PBEsol predicts that the Va_{O} (q = 0) defect (next to 2 Hf and 1 Sn) in Hf2 O8 Sn1 Ti1 in Immm (24 atoms per supercell) has a mean outward shift of the defect site's first shell of neighbours of -0.093 Å and a largest shift of a host atom of 0.531 Å.
PBE predicts that Al1 Nb1 Ru2 in Fm3̄m has a lattice constant a of 6.183 Å. In the lab, Al1 Nb1 Ru2 (Fm-3m) shows a = 6.15 Å (295 K, powder X-ray diffraction).
PBEsol predicts that Ba1 Hf2 O6 Sr1 in P4/mmm (remark: doubtful) has a formation energy of -3.48 eV/atom.
PBE+D3(BJ) gives a sheet of Hf1 Te2 in P3̄m1 (3-layer stack) a mean distance to the nearest neighbour of 2.872 Å, a height between the outermost atoms of 16.81 Å and a mean spacing of the layers of 6.602 Å.
PBE gives the Va_{Si} (q = 0) defect (site 3 of 5) in C4 Ge2 Si5 Sn1 in P3m1 (36-atom simulation cell, with respect to the elemental phases) a formation energy of -1.76 eV.
HSE06+D3(BJ) predicts that Sb2 Se3 in Pnma has a calculated smallest direct gap of 1.274 eV. In the lab, it shows a smallest direct gap of 1.22 eV.
r2SCAN predicts that the (100) surface of KLaHf2O6 in I-42m (5.7 Å film) has an ionization potential of 5.47 eV.
r2SCAN+rVV10 predicts that the wolframite-type InTaO₄(001) surface (slab thickness = 10.3 Å) has a calculated band gap of 3.33 eV.